DFT results

* orthorhombic Ti₄Pt₄Pb₃Si (Amm2, No. 38): HSE computed band-gap energy 0.9 eV
* tetragonal YVO₄ (I4₁/amd, No. 141), pressure: 1.5 GPa: HLE17 computed band-gap energy 3.0 eV; vs lab value: YVO4 (I41/amd): optical gap 3.78 eV (at an unstated temperature, by optical absorption, on a single crystal)
* trigonal MgCdSnS₃ (P3m1, No. 156), biaxial ε∥ = +0.5%, (112̄0) plane: LDA+SOC computed band-gap energy 0.5 eV
* trigonal MgHgZnSe₃ (P3m1, No. 156), biaxial ε∥ = -3%, (112̄0) plane: r²SCAN computed band-gap energy 0.7 eV
* tetragonal BSi₂As (I4̄2d, No. 122): TPSSh computed band-gap energy 0.5 eV
* tetragonal Ca₂SeF₂ (I4/mmm, No. 139): GGA-PBEsol computed band-gap energy 2.7 eV
* cubic Ta₃Mo₅ (Im3̄m, No. 229): LDA (VWN) computed band-gap energy 0.0 eV
* 2H beta-GaSe, biaxial ε∥ = +1%, (101̄0) plane: HSE06+D3 computed band-gap energy 1.9 eV; vs lab value: unstrained GaSe (P63/mmc): band gap 2.01 eV (295 K, photoluminescence peak)
* monoclinic K₂Mg₂AsP (P2₁/m, No. 11), 2/2 superlattice: HSE computed band-gap energy 2.2 eV
* AlSe (Pnnm): HSE computed band-gap energy 2.3 eV
* tetragonal MgCd₂HgS₄ (I4̄2m, No. 121), +1% biaxial strain in (001), no Poisson relaxation: B3LYP+SOC computed band-gap energy 2.4 eV
* trigonal Ta₄CP₂N (P3̄m1, No. 164): WC computed band-gap energy 0.0 eV
* rhombohedral MgCd₂Zn₂O₅ (R3m, No. 160): LDA computed band-gap energy 0.2 eV
* monoclinic Sc₂GaN₃ (C2/m, No. 12): GW (G0W0@PBE) computed band-gap energy 1.5 eV
* rhombohedral YSI (R3̄m, No. 166): TM computed band-gap energy 2.5 eV
* orthorhombic GaS (Pnnm, No. 58): HSE computed band-gap energy 2.6 eV; vs lab value: GaS (phase not stated): band gap 2.53 eV (single crystal, 298 K, indirect)
* KAlO2 (P-3m1): SCAN0 computed band-gap energy 7.5 eV
* orthorhombic Al₄PAs₃ (Amm2, No. 38): r²SCAN computed band-gap energy 1.6 eV
* Li4ZnN2 (R-3m): r²SCAN+D3(BJ) computed band-gap energy 1.5 eV
* monoclinic Ag₃Tl₂BiO₆ (C2/m, No. 12), biaxial ε∥ = +0.8%, (100) plane: HSE computed band-gap energy 2.1 eV
* rhombohedral TiSn₃S₅Se₃ (R3m, No. 160): mBJ computed band-gap energy 0.9 eV
* cubic Ti₇Ge (Pm3̄, No. 200): BEEF-vdW computed band-gap energy 0.0 eV
* tetragonal HfPdNi₂Ge₂ (P4mm, No. 99): HISS+SOC computed band-gap energy 0.0 eV
* tetragonal Lu₄Au₃Li (P4/mmm, No. 123), constrained to the Y₄Au₃Li lattice: GGA-PBEsol computed band-gap energy 0.0 eV
* tetragonal Cu₂GaBS₄ (I4̄, No. 82), uniaxial [100] strain of +3%: HSE computed band-gap energy 3.0 eV
* trigonal HfPt₂Se₆ (P3̄m1, No. 164), pressure: 8 GPa: HSE06+D3(BJ) computed band-gap energy 0.0 eV
* tetragonal WV₂Cr (P4mm, No. 99): SCAN+rVV10 computed band-gap energy 0.0 eV
* orthorhombic TaRu (Pmmn, No. 59), constrained to the MoRu lattice: HSE computed band-gap energy 0.0 eV
* delafossite YCuO2 (R-3m), +2.4% biaxial strain in the (0001) plane, other dimensions held: B3LYP computed band-gap energy 4.4 eV; vs lab value: unstrained YCuO2 (phase not stated): optical gap 3.5 eV
* rhombohedral SnZnS₂ (R3m, No. 160), +1.5% biaxial strain in (0001), no Poisson relaxation: r²SCAN+rVV10 computed band-gap energy 1.2 eV
* orthorhombic ScLa₂Al₂ (Cmmm, No. 65): mBEEF (remark: doubtful: it relaxed to a cell whose proportions differ from the given one's by over 8%) computed band-gap energy 0.0 eV
* trigonal Ta₅VCN₅ (P3m1, No. 156): r²SCAN computed band-gap energy 0.0 eV